Simulation summary

formula  space group  method  mean atomic volume [A^3/atom]  experiment
monoclinic CrF₂  P2₁/c, monoclinic  optB88-vdW  13  volume 12.96 Å³/atom (diffraction)